CeCu2Al3 in P6/mmm | SevenNet-0 (machine-learned potential) | cell volume per atom 17.1 A^3/atom
YTiF6 in Fm-3m, -1% biaxial strain in the (110) plane | r²SCAN (remark: doubtful: the cells may be in different spin or electronic states, so their differences needn't come from the stated change) | cell volume per atom 17.6 A^3/atom
Ba6Se4S in C2/m, +2% equibiaxial strain in (100) | vdW-DF3-opt1 | cell volume per atom 38.4 A^3/atom
hexagonal close-packed nickel | GGA-PBEsol | cell volume per atom 10.4 A^3/atom; vs measured: Ni (Fm-3m): volume = 10.94 Å³/atom (293 K, diffraction)
Ir3Co in I4/mmm, -2% axial strain in the [001] direction | LDA (remark: doubtful) | cell volume per atom 12.8 A^3/atom
Mg3NbAu4 in P4/mmm, +1% equibiaxial strain in (001) | GGA-PBEsol | cell volume per atom 17.2 A^3/atom
MoV2Ge in Ama2 | GGA-PBEsol | cell volume per atom 13.7 A^3/atom
TiV2NbO8 in P2/m, pressurized to 7.5 GPa | LDA | cell volume per atom 9.8 A^3/atom
Ca4Ag3Ge in R-3m, pressurized to 1.5 GPa | GGA-PBEsol | cell volume per atom 23.0 A^3/atom
BaMg5Ni2 in Immm | MACE-MPA-0 (machine-learned potential) | cell volume per atom 23.1 A^3/atom
tungsten dinitride in R-3m | r²SCAN | cell volume per atom 9.8 A^3/atom
ordered Cd0.75Zn0.25Te in R3m | SevenNet-l3i5 (machine-learned potential) | cell volume per atom 34.7 A^3/atom